Calculated properties

## Fe [Fm-3m, no. 225]
AM05 results
remark: doubtful
net magnetic moment μ: 0.33 Bohr magnetons per atom
experimental value: Fe (Im-3m): saturation moment per atom = 2.22 μB (from saturation magnetisation)

## In₅CuS₄Se₄ [P-42m, no. 111]
M06 results
calculated smallest direct gap: 1.877 eV

## thoreaulite (SnTa₂O₆), +1% [010] uniaxial strain
HSE results
a: 17.22 Å
cell parameter along the b axis: 4.915 Å
c lattice constant: 5.545 Å
ρ_calc: 8.162 g/cm^3
average distance from each atom to its closest neighbor: 1.931 Å
min. Ta–1NN distance: 1.865 Å

## BiScO₃ [C2/m, no. 12]
HSE results
V/N: 14.3 A^3/atom
experimental value: BiScO3 (C2): volume = 13.73 Å³/atom (diffraction)